DFT results

- fcc Al: r2SCAN meta-GGA cohesive energy 3.60 eV per atom [expt.: cohesive energy = 326.4 kJ/mol (enthalpy of atomization)]
- 1T-S₂Zr: HSEsol (remark: the highest of several in any direction) LO phonon at Γ 363 cm⁻¹
- Ru₂Si₂U in I4/mmm: RPBE volume 17 Å³ per atom [expt.: volume = 16.40 Å³/atom (diffraction)]
- Eu₂O₁₂W₃ in C2/c: r2SCAN meta-GGA cohesive energy 6.32 eV per atom
- zincochromite (Cr₂O₄Zn): PBE+U volume 11 Å³ per atom [expt.: volume = 10.32 Å³/atom (298 K, diffraction)]
- LiClO4 in Pnma: r2SCAN+D4 energy of formation -0.7 eV per atom [expt.: formation enthalpy = -384 kJ/mol (orthorhombic, 298 K)]
- marcasite-type OsP2 in Pnnm: r2SCANh theoretical least direct gap 1.80 eV
- titanite-type CaO₅Si₂ in C2/c: r2SCAN meta-GGA isotropic shear modulus 76.4 GPa, elastic constant C12 91.4 GPa, elastic constant C13 95.5 GPa, elastic constant C33 380 GPa, elastic constant C44 28.3 GPa, elastic constant C66 97.5 GPa
- ZrW2O8 in P213: r2SCAN0 lattice constant a 9.158 Å [expt.: a = 9.18 Å (cubic, 2 K, high-resolution powder diffraction)]
- Bi4Ge3O12 in I-43d: HSEsol static permittivity 14 [expt.: static permittivity = 16.3]
- CdP₄ in P2₁/c: RPBE volume 22 Å³ per atom [expt.: volume = 20.67 Å³/atom (diffraction)]
- BrCsI₂Pb in Pnma, on the r2SCAN+rVV10 structure: HSE06 hybrid DFT theoretical band gap 2.4 eV
- rock-salt NaBr in Fm-3m: optB88-vdW energy of formation -1.7 eV per atom [expt.: formation enthalpy = -86 kcal/mol (298 K)]
- CdSe₄SnTl₂ in I-42m, on the r2SCAN+rVV10 structure: LC-ωPBE theoretical band gap 5.1 eV [expt.: band gap = 1.39 eV (optical)]
- beta-MnS: SCAN (remark: without LO-TO splitting) top optical phonon 289 cm⁻¹ [expt.: MnS (rock salt, Fm-3m): highest zone-centre phonon = 185 cm⁻¹ (infrared reflectance)]
- Cr3Si-type Mo₃Si: r2SCANh volume 14 Å³ per atom [expt.: volume = 14.64 Å³/atom (diffraction)]
- SiB6 in Pm-3m: vdW-DF2 elastic constant C33 378 GPa, elastic constant C44 2.1 GPa, elastic constant C66 2.1 GPa
- chalcopyrite P₂SnZn in I-42d: optB86b-vdW elastic constant C33 104 GPa, elastic constant C44 51.4 GPa, elastic constant C66 51.2 GPa
- DyFeO₃ orthoferrite: r2SCAN0 energy of formation -3.1 eV per atom [expt.: formation enthalpy = -1370 kJ/mol (298.15 K, solid-state electrochemical cells and DSC)]
- BrOTi in Pmmn: HSE06 hybrid DFT spin moment of Ti 0.68 μB
- cubic BN: HSEsol (remark: without LO-TO splitting) top optical phonon 1094 cm⁻¹ [expt.: highest zone-centre phonon = 1054 cm⁻¹]
- LiMgPO4 in Pnma: RPBE energy of formation -2.4 eV per atom
- SiS2-type BeCl₂: HSE06 hybrid DFT energy of formation -1.6 eV per atom [expt.: formation enthalpy = -1.692 eV/atom (α', 298 K)]
- rock-salt PbSe in Fm-3m: BEEF-vdW energy of formation -0.6 eV per atom [expt.: formation enthalpy = -102.9 kJ/mol (298 K)]